Simulation summary

Crystal; Symmetry; Case; Functional; Remark; Result; expt.
elpasolite-type Rb₂NaAlF₆; -; vanadium replacing aluminum, substitution level 1/4; HSE; -; "calculated HOMO-LUMO gap 3.605 eV; cell spin magnetic moment 2 μ_B; largest on-site spin moment 1.870 μ_B"; -
Mg₂ScPd₃; P4/mmm; neutral V_Mg center, 48-atom cell, chemical potentials of the pure elements; MS-PBEl; doubtful: it includes the strain energy of another functional's geometry; energy of formation 2.4 eV; -
ordered Cd₀.₄Zn₀.₆O; R3̄m; In_Cd center, substitution level 1/8; GGA-PBEsol; -; density of electronic states g(E) within roughly 0.4 eV on either side of the Fermi level 0.030 states/eV per atom; -
LaYAgZn; F-43m; (110) surface, 7.7 Å film; HSE; -; calculated energy band gap 0.0 eV; -
AsO2; Pnma; sheet, 2 layers; HSE06+D3; -; E_vac − E_CBM 4.5 eV; -
Sr₂GdO₄; Pbam; (010) facet, film thickness 5.0 Å; GGA-PBEsol; -; magnetic moment 0.9 μB per atom; -
Co4PdAl5; P4/mmm; (101) surface, 11.0 Å film; SevenNet-l3i5 (machine-learned potential); -; E_surf 2.1 J/m^2; -
V₆MoFe; P4/mmm; neutral Fe_V center (site 2 of 3), simulation box of 32 atoms; HSE; -; density of electronic states g(E) within roughly 0.4 eV on either side of the Fermi level 0.694 states/eV per atom; -
ordered Ba₀.₂₅Sr₀.₅Ca₀.₂₅O; P4/mmm; -; SCAN+rVV10; -; V/N 17 Å³ per atom; -
Y₅N; R3̄m; (112̄0) facet, film thickness 3.5 Å; HSE; -; vacuum work function 2.8 eV; -
Ti₃Mo₃PtAl; R3; Cd_Al center, substitution level 1/4; OFR2; -; density of electronic states g(E) within roughly 0.4 eV on either side of the Fermi level 0.906 states/eV per atom; -
NbTi2Te6; C2/m; sheet, 1 layer; r²SCAN+D3(BJ); -; cleavage energy Ecl 0.4 J/m^2; -
Mg₂AgF₅; Cmcm; neutral Oᵢ center, 48-atom cell, chemical potentials of the pure elements; r²SCAN+D4; doubtful: it includes the strain energy of another functional's geometry; energy of formation 2.3 eV; -
Cs₂InBiI₆; R3; -; HSE; doubtful; enthalpy of formation -1.1 eV/atom; -
La₂SnO; -; thin film exposing the (001) face, thickness ≈ 9 Å, indices referred to the ordered cell; GGA-PBEsol; -; density of electronic states g(E) within roughly 0.2 eV on either side of the Fermi level 0.256 states/eV per atom; -
BeCdPb₂As₄; I4̄2m; -; MACE-MPA-0 (machine-learned potential); -; V/N 27 Å³ per atom; -
ordered Mg₀.₄Zn₀.₆S₀.₂Se₀.₈; Cm; (010) facet, film thickness 4.0 Å; r²SCAN+SOC; doubtful: it includes the strain energy of another functional's geometry; E_surf 0.4 J/m^2; -
ScCd3InO6; R3m; neutral Cd interstitial, 44-atom cell; HSE; -; "calculated widest band gap in the vicinity of the Fermi level 1.223 eV; calculated HOMO-LUMO gap 0.000 eV"; -
Ca₃Pt₆PdB₂; C2/m; Au_Pt center, substitution level 1/18; GGA-PBEsol; -; density of electronic states g(E) within roughly 0.4 eV on either side of the Fermi level 0.251 states/eV per atom; -
alpha-PbO2-type GeO2; Pbcn; -; TM; -; "calculated widest band gap in the vicinity of the Fermi level 2.339 eV; calculated HOMO-LUMO gap 2.339 eV"; GeO2 (rutile, P42/mnm): band gap = 4.68 eV (10 K, optical absorption)
CaCo2As2; P4/nmm; (100) surface, 8.1 Å film; optPBE-vdW; -; calculated energy band gap 0.0 eV; -
SrUO4; R-3m; S substituting for O (10-fold site), 6.25% S; r²SCAN; -; "a-axis length 4.184 Å; cell parameter along the c axis 17.95 Å; average bond length at the dopant site (10 nearest neighbors) 2.895 Å; volume change per atom 10.18 %"; -
pyrochlore calcium pyroniobate; -; Pt_Nb center, substitution level 1/8; RS-DDH; -; "calculated widest band gap in the vicinity of the Fermi level 2.586 eV; calculated HOMO-LUMO gap 0.064 eV; cell spin magnetic moment 1 μ_B; largest on-site spin moment 0.207 μ_B"; undoped Ca2Nb2O7 (phase not stated): band gap = 4.3 eV (powder)
CaO3; Aea2; (010) surface, 9.1 Å film; HSE; -; E_vac − E_CBM 1.2 eV; -